{"compound": "delafossite CuTaN2", "space_group": "R-3m", "method": "HSE06", "calculated Eg [eV]": 1.53, "observed": "optical gap = 1.5 eV (powder, diffuse reflectance)"}
{"compound": "cubic FrRb₂Sb", "space_group": "Fm-3m, No. 225", "method": "r2SCAN+rVV10", "calculated Eg [eV]": 1.14}
{"compound": "tetragonal Y₂Pd₂Pt₄B", "space_group": "I4/mmm, No. 139", "method": "r2SCAN", "calculated Eg [eV]": 0.00}
{"compound": "orthorhombic YBi₂NpO₈", "space_group": "Cmmm, No. 65", "method": "HSE06", "calculated Eg [eV]": 1.63}
{"compound": "orthorhombic Sr₂CuNpS₅", "space_group": "Cmc2₁, No. 36", "method": "HSE06", "calculated Eg [eV]": 0.60}
{"compound": "orthorhombic LiAgNiF₄", "space_group": "Imma, No. 74", "method": "HSE06", "calculated Eg [eV]": 4.07}
{"compound": "monoclinic K₂Pa₂PuTe₆", "space_group": "C2/m, No. 12", "method": "HSE06", "calculated Eg [eV]": 0.45}
{"compound": "monoclinic CuScW₂O₈", "space_group": "C2/c, No. 15", "method": "HSE06", "calculated Eg [eV]": 1.88}
{"compound": "rhombohedral MgScS₂", "space_group": "R-3m, No. 166", "method": "r2SCAN", "calculated Eg [eV]": 0.00}
{"compound": "monoclinic Sr₂Ru₂Si₂C", "space_group": "C2/m, No. 12", "method": "r2SCAN", "calculated Eg [eV]": 0.00}
{"compound": "cubic KEuFeH₆", "space_group": "F-43m, No. 216", "method": "HSE06", "calculated Eg [eV]": 2.07}
{"compound": "cubic Mn₂WSi", "space_group": "Fm-3m, No. 225", "method": "r2SCAN", "calculated Eg [eV]": 0.00}